Simulation summary

At the SevenNet-0 (machine-learned potential) level, orthorhombic BiAuF₄ (Cmmm, orthorhombic) (remark: doubtful: it includes the strain energy of another functional's geometry) shows a formation energy of -1.58 eV per atom. According to DFT (PBE), rhombohedral Zn₁₇Lu₂ (R-3m, rhombohedral) has a density of states within about 0.4 eV of the Fermi level of 0.243 states/eV per atom. According to PBE+D3(BJ), AuBr (P42/ncm) (+1.2% biaxial strain in the (001) plane) has an electron effective mass of 0.81 electron masses. According to DFT (PBE), monoclinic ordered Sn₀.₅Ge₀.₅ (C2/m, monoclinic) (remark: doubtful) has a mean Fermi velocity of 8.417 10⁵ m/s. According to DFT-LDA, a sheet of GeSe (+2% biaxial strain in its plane) has an ionization energy of 4.70 eV. At the DFT (PBE) level, tetragonal AlAgCoTi (P4mm, tetragonal) shows a density of states within about 0.2 eV of the Fermi level of 0.823 states/eV per atom, a mean Fermi velocity of 2.868 10⁵ m/s, a spin polarisation near the Fermi level of 26.17 %, a largest spin moment on one atom of 0.461 μB, a Drude plasma energy (mean over directions) of 4.113 eV and a Drude plasma energy (in the basal plane) of 4.457 eV. At the MACE-MPA-0 (machine-learned potential) level, rutile titanium dioxide (on the lattice of MoO2) shows an elastic constant C44 of 67.09 GPa, a Poisson's ratio (Hill average) of 0.259, a longitudinal speed of sound in a polycrystal of 7.587 km/s, a transverse speed of sound in a polycrystal of 4.330 km/s and an elastic Debye temperature of 622.3 K. Experimentally, unstrained TiO2 (P42/mnm) has a C44 of 124 GPa. Experimentally, unstrained TiO2 (rutile, P42/mnm) has a Poisson's ratio of 0.28, a longitudinal speed of sound of 9.253 km/s (single crystal, 298 K, Hill average from single-crystal constants, ultrasonic pulse), a transverse speed of sound of 5.04 km/s and a Debye temperature of 778 K (295 K, calorimetric, specific heat). According to DFT (PBEsol), trigonal Zn₂CaP₂ (P-3m1, trigonal) (+1.5% biaxial strain in the (11-20) plane, other dimensions held) (remark: doubtful) has a mean electronic relative permittivity of 11.39 and a long-wavelength refractive index (mean over directions) of 3.376. At the HSE06@PBE level, body-centered tetragonal zinc oxide shows a computed smallest direct gap of 2.476 eV. When ZnO (P63mc) is measured, the band gap is 3.37 eV (powder, 10 K, photoluminescence). At the DFT (PBE) level, trigonal mercury telluride (P3₂21, trigonal) (+1% biaxial strain in the (0001) plane) shows a hole mass (harmonic mean over directions) of 0.708 m_e, an energy relative to the unstrained cell of 0.276 meV/atom and a mean in-plane stress, positive in tension of 0.135 GPa. In the lab, unstrained HgTe (F-43m) shows a hole mass of 0.5 m_e (density-of-states). According to DFT (PBEsol), Fe2CoPt2 (I4mm) has a formation energy of -0.11 eV per atom. According to DFT (PBEsol), zinc-blende germanium carbide (-0.75% biaxial strain in the (110) plane) has a volume of 11.7 Å³ per atom. According to r2SCAN+SOC, Mg2PdIn (F-43m) has a density of states within about 0.2 eV of the Fermi level of 0.236 states/eV per atom and a mean Fermi velocity of 11.45 10⁵ m/s. According to SevenNet-0 (machine-learned potential), an atomically thin sheet of ReMoS₄ (+1.6% biaxial strain in its plane) has an energy relative to the unstrained cell of 6.333 meV/atom and a mean in-plane stress, positive in tension of 2.070 N/m. According to rev-vdW-DF2, tetragonal lithium bromide (I4/mmm, tetragonal) (on the lattice of LiCl) has a computed band gap of 4.84 eV. Measurements on unstrained LiBr (NaCl structure, Fm-3m) find a band gap of 7.95 eV. At the DFT (PBE) level, L12 Ni₃Pt (Pm-3m, cubic) shows a lowest optical phonon at the zone centre (negative if imaginary) of 150.3 cm⁻¹. At the HSE06@PBE level, an atomically thin sheet of ordered SnPbS₁.₅Te₀.₅ shows a computed smallest direct gap of 0.479 eV. According to DFT (r2SCAN), W2Si3C5 (I-4m2) (-1% biaxial strain in the (001) plane) has a lattice constant a of 3.115 Å, a lattice constant c of 23.27 Å, a density of 7.529 g/cm³, a mean distance to the nearest neighbour of 1.917 Å, a shortest distance from W to its first shell of neighbours of 1.983 Å and a longest distance from W to its first shell of neighbours of 2.068 Å. At the WC level, tetragonal ruthenium(IV) oxide (I4₁/amd, tetragonal) (remark: doubtful: it includes the strain energy of another functional's geometry) shows an energy relative to the Pa-3 structure of 166.1 meV/atom. According to DFT (r2SCAN), KNaO (F-43m) has a volume of 18.1 Å³ per atom. At the DFT (PBEsol) level, rhombohedral Mo₂As₂O (R-3m, rhombohedral) shows a density of states within about 0.2 eV of the Fermi level of 0.696 states/eV per atom. At the DFT (PBE) level, monoclinic CaCH₂O₃Cl (C2/m, monoclinic) (-1% biaxial strain in the (001) plane) shows a volume of 12.2 Å³ per atom. Measurements on unstrained CaCH2O3Cl (C2/m) find a volume of 11.88 Å³/atom (diffraction). According to DFT (PBE), sphalerite zinc selenide (+1% biaxial strain in the (111) plane) (remark: without LO-TO splitting) has a highest zone-center phonon of 193 cm⁻¹. As measured, unstrained ZnSe (zinc blende, F-43m) has a highest zone-centre phonon of 205 cm⁻¹ (powder, 300 K, Raman scattering). According to DFT (r2SCAN), orthorhombic WTa (Cmmm, orthorhombic) (remark: without LO-TO splitting) has a highest zone-center phonon of 194 cm⁻¹.